tetragonal K₂MgI₄ (I4/mmm, no. 139); optB88-vdW; volume: 40.5 Å³/atom
antifluorite dirubidium sulfide (Fm3̄m, no. 225), uniaxial strain ∥ [001]: +1.5%; PET-MAD-S 1.6 (machine-learned potential); volume: 39.2 Å³/atom; vs measured: unstrained Rb2S (Fm-3m): volume 37.31 Å³/atom (diffraction)
trigonal SnSi₃ (P3m1, no. 156); PET-MAD-S 1.6 (machine-learned potential); volume: 23.6 Å³/atom
cubic KF (potassium fluoride) (Fm3̄m, no. 225); DFT-PBE; volume: 19.9 Å³/atom; vs measured: volume 19.11 Å³/atom (diffraction)